{"formula": "In1 Lu2 O1 Sc1", "sg": "P4/mmm, tetragonal", "xc": "HSE06", "calculated bandgap energy [eV]": 0.00}
{"formula": "Rh1 Ta1", "sg": "P4/mmm, tetragonal", "case": "constrained to the VRh lattice", "xc": "MACE-MPA-0 (machine-learned potential)", "remark": "without LO-TO splitting", "highest optical phonon frequency at Γ [cm^-1]": 261}
{"formula": "Ti3Pt3Ge2Pb", "sg": "I-4m2", "xc": "TASK", "hole eff. mass (directional harmonic avg.) [m_e]": 0.540}
{"formula": "Al4 Co3 Rh1", "sg": "P4/mmm, tetragonal", "xc": "PET-OMat-S (machine-learned potential)", "bulk modulus B_0 [GPa]": 178}
{"formula": "Hg1 Mg1 Te4 Zn2", "sg": "P3m1, trigonal", "case": "ε_biax = -3% in the (0001) plane", "xc": "PET-OMat-S (machine-learned potential)", "remark": "without LO-TO splitting", "highest optical phonon frequency at Γ [cm^-1]": 276}
{"formula": "Ga2 Te5", "sg": "I4/m, tetragonal", "xc": "HSE12", "calculated direct band gap [eV]": 1.913, "observed": "Ga2 Te5 (I4/m): smallest direct gap 1.36 eV (film, optical absorption corrected for scattering)"}
{"formula": "Hf2TiV3In2C2", "sg": "Fmmm", "xc": "r²SCAN+SOC", "volume [Å³ per atom]": 15.2}
{"formula": "Al2 S1 Se2", "sg": "I41md, tetragonal", "xc": "PBEsol", "mean electronic dielectric constant ε_∞": 4.858, "directionally averaged long-wavelength refractive index": 2.204, "birefringence (n_e − n_o)": -0.044}
{"formula": "Al1 V5", "sg": "Cmmm, orthorhombic", "case": "under 15 GPa", "xc": "PET-OMat-S (machine-learned potential)", "volume [Å³ per atom]": 12.7}
{"formula": "Ag2HgSnS4", "sg": "I-42m", "xc": "MACE-MPA-0 (machine-learned potential)", "ΔE_f [eV atom⁻¹]": -0.23}
{"formula": "Al3BP2As2", "sg": "Pmm2", "xc": "r²SCANh", "calculated bandgap energy [eV]": 1.50}
{"formula": "BaCuGa2", "sg": "R-3m", "xc": "r2SCAN", "average DOS within approximately ±0.2 eV of the Fermi level [states/eV per atom]": 0.661, "mean Fermi velocity ⟨v_F⟩ [10⁵ m/s]": 4.810, "isotropically averaged Drude plasma energy [eV]": 4.909, "basal-plane Drude plasma energy ħω_p [eV]": 5.500, "Drude ħω_p (c-axis component) [eV]": 3.433, "bulk resistivity × MFP, directional mean [10⁻¹⁶ Ω m²]": 13.58}
{"formula": "Bi1 Nb1 O4", "sg": "C2/c, monoclinic", "case": "ε_biax = -2% in the (001) plane", "xc": "HSE06", "volume [Å³ per atom]": 12.8, "observed": "unstrained Bi1 Nb1 O4 (P-1): volume 13.55 Å³/atom (diffraction)"}
{"formula": "In3 Mg1 O1", "sg": "Pm-3m, cubic", "xc": "LDA", "lowest zone-centre optic mode frequency (negative when imaginary) [cm^-1]": -77.79}
{"formula": "Al1 Hf1 Sc2", "sg": "P4/mmm, tetragonal", "xc": "r²SCAN+SOC", "average DOS within approximately ±0.2 eV of the Fermi level [states/eV per atom]": 0.833, "mean Fermi velocity ⟨v_F⟩ [10⁵ m/s]": 3.253}
{"formula": "Ge1 S2", "sg": "P3121, trigonal", "case": "ε_biax = +1.5% in the (0001) plane", "xc": "HISS", "calculated bandgap energy [eV]": 3.62, "observed": "unstrained Ge1 S2 (amorphous, glass): optical gap 3.2 eV (approximate)"}